Compound	Symmetry	Case	experiment	Functional	Volume per atom [Å3/atom]
ordered Zr$_{0.5}$Ti$_{0.5}$O$_2$	P-4m2	at 2.5 GPa	-	DFT-LDA	9.9
tetragonal HfO$_2$	-	at 8 GPa	HfO2 (P21/c) at ambient pressure: volume 11.53 Å³/atom (diffraction)	PET-OMat-S (machine-learned potential)	10.8
KLuS$_2$	R-3m	at 2 GPa	KLuS2 (R-3m) at ambient pressure: volume 24.61 Å³/atom (301 K, diffraction)	GGA-PBEsol	23.2
Ge$_2$Sn$_5$C$_5$	P3m1	at 1 GPa	-	r²SCAN	17.5
W$_6$Ag	Fmmm	-	-	GGA-PBEsol	15.9
La$_2$Fe$_3$AlSi	P2$_1$/c	-	-	GGA-PBE	20.3
β-Ge3N4	P63/m	-	-	PET-OMat-S (machine-learned potential)	12.7
CuPt-ordered In$_{0.5}$Ga$_{0.5}$P	R3m	+1.5% biaxial strain parallel to (0001)	-	DFT-LDA	22.8